[hybrid DFT (HSE06)] Np2 Se5 (No. 137): calculated band gap = 0.0 eV
[DFT (r2SCAN)] AuAgS4 (P2/c), +3% biaxial strain in the (001) plane: calculated band gap = 0.5 eV
[HISS] C5H4N2O3S2 (No. 2), at p = 1 GPa: calculated band gap = 3.5 eV
[revPBE0] Cl1 O4 Sb2 Y1 (No. 123): calculated band gap = 2.4 eV
[MN12-SX] Pt2 S1 Se5 Zr1 (No. 156): calculated band gap = 0.6 eV
[DFT (r2SCAN)] Co6 Pd1 Rh1 (No. 187): calculated band gap = 0.0 eV
[DFT (LDA)] Ge1 Mg6 O8 (No. 225), biaxial ε∥ = +0.8%, (001) plane: calculated band gap = 4.3 eV
[HSEsol] Re1 S3 Se3 Ti2 (No. 8): calculated band gap = 0.0 eV
[PBE0] BaMgAg2V2O8 (P-3), +0.8% uniaxial strain along [0001]: calculated band gap = 5.1 eV
[CAM-B3LYP] Au2 Ge1 S4 Zn1 (No. 31): calculated band gap = 4.7 eV
[hybrid DFT (HSE06)] Ge4 Si3 (No. 12), at p = 4 GPa: calculated band gap = 1.0 eV
[r2SCAN+D3(BJ)] N3 Nb2 Ti1 (No. 71), biaxial ε∥ = +3%, (100) plane: calculated band gap = 0.0 eV
[PBEsol+D3(BJ)] Au1 C4 P3 (No. 46): calculated band gap = 0.0 eV
[BEEF-vdW] Hg5 Se3 Te2 (No. 44), at p = 4 GPa: calculated band gap = 0.0 eV
[HLE17] MgCdZn4P4 (C2/m): calculated band gap = 0.5 eV
[hybrid DFT (HSE06)] Cu2 Mn1 Pt1 (No. 123), at p = 10 GPa: calculated band gap = 0.0 eV
[TASK] NiAs-type baria: calculated band gap = 4.0 eV [measured: BaO (Fm-3m): band gap 4.2 eV (single crystal)]
[rev-vdW-DF2] 3R-molybdenum(IV) selenide: calculated band gap = 0.8 eV [measured: MoSe2 (3-layer polytype, R3m): optical gap 1.4 eV (nanostructure, 2 layers, 4 K, photoluminescence)]
[hybrid DFT (HSE06)] As3 P1 Ru2 (No. 6), +2.4% biaxial strain in (001), no Poisson relaxation: calculated band gap = 0.8 eV
[HSE12s] AuPd2SnBi (P3m1): calculated band gap = 0.0 eV
[HSEsol] As3 B2 In2 N1 (No. 38), at p = 9 GPa: calculated band gap = 0.0 eV
[evGW0@r2SCAN] Ca5 Mg1 S1 Te5 (No. 8), biaxial ε∥ = -1.5%, (100) plane: calculated band gap = 3.0 eV
[hybrid DFT (HSE06)] Ba2 Ga1 O6 Ta1 (No. 225): calculated band gap = 5.5 eV
[HISS] Co2 Ru1 Si2 (No. 160): calculated band gap = 0.0 eV
[hybrid DFT (HSE06)] Au1 Cu1 Pd4 Sn2 (No. 47), biaxial ε∥ = -3%, (001) plane: calculated band gap = 0.0 eV
[PBEsol+DMFT] Ni1 S1 Se1 (No. 198): calculated band gap = 0.0 eV
[DFT (r2SCAN)] PbCl2F (I4/mmm): calculated band gap = 0.9 eV
[r2SCAN-L] Cu1 P1 Pt1 Te2 (No. 36): calculated band gap = 0.0 eV
[MS2] Ge1 Nb3 O6 (No. 182), biaxial ε∥ = +0.8%, (0001) plane: calculated band gap = 0.0 eV
[HSEsol] Ag1 Al1 Ba2 O4 (No. 123): calculated band gap = 3.0 eV
[PBEsol+D3] corundum-type diindium trioxide (No. 167), shear strain of +0.75% between the [0001] and [1-100] directions: calculated band gap = 1.1 eV [measured: unstrained In2O3 (corundum (α), R-3c): optical gap 3.7 eV]
[HSEsol] Cu1 In2 Li1 Se4 (No. 121): calculated band gap = 1.2 eV [measured: Cu1 In2 Li1 Se4 (alloy, I-42d): band gap 1.5 eV]